First-principles data

Crystal  Symmetry  Case  Theory  Remark  Result  measured
YIr4Ga6  I-42m  -  PBEsol  -  bulk modulus 151 GPa  -
Al<sub>2</sub>Mo<sub>3</sub>Ti<sub>3</sub>(10-10) slab  #155  10.2 Å film  r2SCAN+SOC  -  density of states within about 0.2 eV of the Fermi level 0.961 states/eV per atom  -
Mn3SnC  Cmcm  -  HSE06  doubtful: it relaxed to a cell whose proportions differ from the given one's by over 8%  volume 16.1 Å³ per atom  -
Ag3Br2Cl2  P-1  -  MACE-MPA-0 (machine-learned potential)  -  lowest optical phonon at the zone centre (negative if imaginary) 27.50 cm⁻¹  -
pentavanadium octasulfide  #12  -  HSE06  doubtful: the run may have ended in a false, metastable or unconverged electronic or spin state  density of states within about 0.4 eV of the Fermi level 0.186 states/eV per atom; spin polarisation near the Fermi level 60.99 %; largest spin moment on one atom 2.051 μB  ordered moment 1.5 μB (for V, neutron diffraction)
GaAgSc(11-20) slab  #194  6.7 Å film  PBEsol  -  surface energy 1.54 J/m²  -
Sn<sub>3</sub>Y<sub>5</sub>(101) slab  #140  13.5 Å film  HSE06  doubtful: it includes the strain energy of another functional's geometry  surface energy 0.98 J/m²  -
Mn<sub>2</sub>CaNP  #63  -  r2SCAN  -  lattice constant a 3.591 Å; lattice constant b 10.96 Å; lattice constant c 6.931 Å; density 4.747 g/cm³; mean distance to the nearest neighbour 2.102 Å; shortest distance between two atoms 1.874 Å  -
Cu<sub>2</sub>AuPd<sub>5</sub>  #139  Pt substitutional on Cu (PtCu), 1 in 8  r2SCAN  -  substitution energy 0.15 eV  -
HfGe<sub>3</sub>Si<sub>2</sub>N<sub>8</sub>  #160  neutral N-site vacancy (VN) (next to 3 Ge and 1 Si), 28-atom cell  r2SCAN  -  mean outward shift of the defect site's first shell of neighbours 0.030 Å; largest shift of a host atom 0.061 Å  -
Al<sub>8</sub>Ge  #139  neutral Ge-on-Al antisite defect (GeAl) (next to 11 Al and 1 Ge), 27-atom cell  SCAN+rVV10  doubtful  density of states within about 0.4 eV of the Fermi level 0.418 states/eV per atom  -
SnCs<sub>2</sub>Cl<sub>2</sub>I<sub>2</sub>  #139  -  r2SCAN  -  electron effective mass 0.28 electron masses  -